[DFT-r2SCAN] HgMgH3F (Amm2) (remark: doubtful: it includes the strain energy of another functional's geometry): formation energy per atom = -0.59 eV/atom
[DFT-r2SCAN] HfTiCN (R3m), -1.5% uniaxial strain along [0001]: N(E) within ~0.2 eV of EF = 0.289 states/eV per atom, Fermi-surface average of vF = 6.812 10⁵ m/s, E_strain = 3.513 meV/atom, uniaxial stress (tension positive) = -6.827 GPa
[r²SCAN+D3(BJ)] CsCl-type AuCs: average volume per atom = 37.5 Å³ per atom; vs experiment: volume = 38.60 Å³/atom (293 K, diffraction)
[HSEsol] V2O5, 2D sheet: computed lowest direct band-gap energy E_dir = 3.162 eV
[PBEsol+D3] BiSbTe3 (P3m1), at 0.5 GPa: average volume per atom = 32.0 Å³ per atom
[DFT (LDA)] Ti3MoS2Se6 (P3m1): N(E) within ~0.4 eV of EF = 0.354 states/eV per atom
[DFT-PBE] CaCl2-type CaBr2 (Pnnm): electron effective mass m* = 0.80 m0
[HSE06@PBE] CaH2O2, 2D sheet, -1.5% biaxial strain in its plane: IP = 6.34 eV
[DFT-r2SCAN] VZr5N6 (C2/m): magnetic moment = 0.17 μ_B/atom
[EAM (force field)] Mo2W (P-3m1), -1.2% uniaxial strain along [0001]: E_strain = 2.479 meV/atom, uniaxial stress (tension positive) = -4.249 GPa
[PET-OMAD-S (machine-learned potential)] CaSc2ZrO6 (I-42m), at 5 GPa: average volume per atom = 11.6 Å³ per atom
[DFT-PBEsol] AgCo4 (C2): N(E) within ~0.2 eV of EF = 1.022 states/eV per atom, spin polarisation of the electronic states near the Fermi level = -68.49 %, maximum site-projected spin moment = 1.683 μB